Computed values

[PBE] cubic HfPtSi (F-43m, #216), +1% biaxial strain parallel to (110): crystal density = 11.64 g cm⁻³, mean distance to the closest neighbouring atom = 2.637 angstrom, shortest center-to-vertex distance in the Hf coordination polyhedron = 2.645 angstrom, d_max from Hf to its first coordination shell = 2.655 angstrom, strain component in the direction normal to (110) = -0.873 %
[LDA] L21 MnNi2Si: D(E) averaged from about 0.2 eV below to about 0.2 eV above E_F = 0.710 states/eV per atom, Fermi-surface average of v_F = 3.740 10⁵ m/s, spin polarisation of the electronic states near the Fermi level = -28.87 %, largest single-site spin moment (m_max) = 2.973 μ_B
[rev-vdW-DF2] orthorhombic Si4C3Ge (Pmm2, #25), at p = 4 GPa: d_max from Si to its first coordination shell = 2.425 angstrom, ΔV/V_0 = -4.960 %
[PET-MAD-S 1.6 (machine-learned potential)] rhombohedral Ta4MoC5 (R-3m, #166): lowest q = 0 optical phonon frequency ν_opt (minus sign if imaginary) = 71.66 cm^-1
[PBE] wurtzite HgSe: volume = 30.9 Å³ per atom [observed: HgSe (F-43m): volume = 28.07 Å³/atom (diffraction)]
[PET-MAD-S 1.6 (machine-learned potential)] trigonal ScAl3B2N6 (P3m1, #156): volume = 9.5 Å³ per atom
[PBEsol] monoclinic K2BaSnO4 (C2/m, #12), +2.4% biaxial strain parallel to (100): cell parameter a = 12.25 angstrom, b-axis length = 3.529 angstrom, length of lattice vector c = 6.638 angstrom, crystal density = 4.651 g cm⁻³, mean distance to the closest neighbouring atom = 2.318 angstrom, shortest center-to-vertex distance in the Sn coordination polyhedron = 2.058 angstrom
[PBE] tetragonal KFeBiTaO6 (P4mm, #99): volume = 16.4 Å³ per atom
[PBEsol] monoclinic Zr2HfGeSi2N8 (Cm, #8): orientationally averaged effective hole mass (harmonic average) = 0.968 m0
[PBE] tetragonal MoMnNi2 (P4/mmm, #123) (remark: not the ground state): volume = 12.7 Å³ per atom
[LDA] AlB3N3Sb (P3m1): volume = 9.5 Å³ per atom
[PBE] trigonal LaYO3 (P3m1, #156) (remark: doubtful: it includes the strain energy of another functional's geometry): formation energy from the elements = -3.42 eV per atom
[r²SCAN] orthorhombic Ba2TiSnO6 (Pmm2, #25) (remark: doubtful): orientationally averaged effective hole mass (harmonic average) = 1.159 m0
[r²SCAN] tetragonal ThBi2 (P4/nmm, #129), at p = 1 GPa: volume = 31.8 Å³ per atom [observed: ThBi2 (P4/nmm) at ambient pressure: volume = 31.27 Å³/atom (diffraction)]
[PBEsol] orthorhombic TiVO4 (Cmmm, #65), (100) biaxial strain, ε_∥ = +2.4%, ε_⊥ = 0: net magnetic moment μ = 0.17 Bohr magnetons per atom
[PBEsol] SrPbO3 (Pm-3m) (remark: doubtful): D(E) averaged from about 0.2 eV below to about 0.2 eV above E_F = 0.084 states/eV per atom
[PET-OMAD-S (machine-learned potential)] hexagonal YGaGe (P-62m, #189): lowest q = 0 optical phonon frequency ν_opt (minus sign if imaginary) = -56.55 cm^-1
[PBE] monoclinic MnMoGe2 (P2_1, #4), -2% biaxial strain parallel to (001): net magnetic moment μ = 0.61 Bohr magnetons per atom
[r²SCAN] cubic BaSrZr2O6 (Fm-3m, #225) (remark: doubtful: it includes the strain energy of another functional's geometry): formation energy from the elements = -3.62 eV per atom
[PBEsol] orthorhombic RuNbO4 (Cmmm, #65), +1.2% [010] uniaxial strain: volume = 11.1 Å³ per atom
[PBE] wurtzite MgO: crystal density = 2.756 g cm⁻³, mean distance to the closest neighbouring atom = 1.990 angstrom, cell parameter a = 3.312 angstrom, length of lattice vector c = 5.112 angstrom, shortest interatomic distance involving Mg = 1.990 angstrom [observed: MgO (periclase, Fm-3m): density = 3.6 g/cm³ (298 K)]
[r2SCAN+rVV10] AlIn3O6 (R3): calculated E_gap = 2.17 eV
[PBE] rhombohedral Ga3Al2P4As (R3m, #160): cell parameter a = 3.926 angstrom, length of lattice vector c = 48.09 angstrom, crystal density = 3.584 g cm⁻³, mean distance to the closest neighbouring atom = 2.393 angstrom
[LDA] trigonal In2PbGeO4 (P-3m1, #164), at p = 4 GPa: volume = 14.8 Å³ per atom
[GFN1-xTB (tight binding)] rhombohedral SnSi4CGe4 (R3m, #160): D(E) averaged from about 0.2 eV below to about 0.2 eV above E_F = 0.114 states/eV per atom
[PBE] alpha-NaAlO2, +1.2% biaxial strain parallel to (0001): lowest q = 0 optical phonon frequency ν_opt (minus sign if imaginary) = 186.7 cm^-1, average high-frequency dielectric constant = 2.999, polarization-averaged long-wavelength refractive index = 1.732, linear birefringence (e-ray index minus o-ray index) = -0.073 [observed: unstrained NaAlO2 (Pna21): refractive index = 1.566 (at 589 nm)]
[PBEsol] triclinic Mg4SnGeSi2O12 (P1, #1): cell parameter a = 5.459 angstrom, b-axis length = 6.856 angstrom, length of lattice vector c = 6.951 angstrom, crystal density = 3.741 g cm⁻³, mean distance to the closest neighbouring atom = 1.774 angstrom, shortest center-to-vertex distance in the Si coordination polyhedron = 1.626 angstrom
[PBEsol] monoclinic Ag3AuIn4N4I4 (C2, #5), +2.4% [010] uniaxial strain: energy difference ΔE with respect to the unstrained lattice = 2.004 meV/atom, uniaxial normal stress (compression negative) = 1.109 GPa
[PET-MAD-S 1.6 (machine-learned potential)] ε-Ag3Sn, -0.8% [001] uniaxial strain: volume = 18.8 Å³ per atom [observed: unstrained Ag3Sn (Pmmn): volume = 18.49 Å³/atom (diffraction)]
[PBEsol] trigonal PbSiGe2 (P3m1, #156): crystal density = 6.077 g cm⁻³, mean distance to the closest neighbouring atom = 2.492 angstrom, cell parameter a = 4.163 angstrom, length of lattice vector c = 13.86 angstrom, ⟨d⟩ from the Pb site to its 4 NNs = 2.653 angstrom
[SCAN] L10 FePt, +0.5% biaxial strain parallel to (001): D(E) averaged from about 0.2 eV below to about 0.2 eV above E_F = 0.593 states/eV per atom, Fermi-surface average of v_F = 5.559 10⁵ m/s, spin polarisation of the electronic states near the Fermi level = -53.97 %, largest single-site spin moment (m_max) = 3.232 μ_B, energy difference ΔE with respect to the unstrained lattice = 0.553 meV/atom, average of the two in-plane principal stresses (tension taken as positive) = 1.721 GPa [observed: FePt (P4/mmm): ordered moment = 2.8 μB (for Fe, by neutron diffraction, on a bulk sample)]
[CHGNet 0.3.0+D3(BJ) (machine-learned potential)] rhombohedral KLiBi2O6 (R32, #155), -1% [1-100] uniaxial strain: energy difference ΔE with respect to the unstrained lattice = -3.153 meV/atom, uniaxial normal stress (compression negative) = -1.393 GPa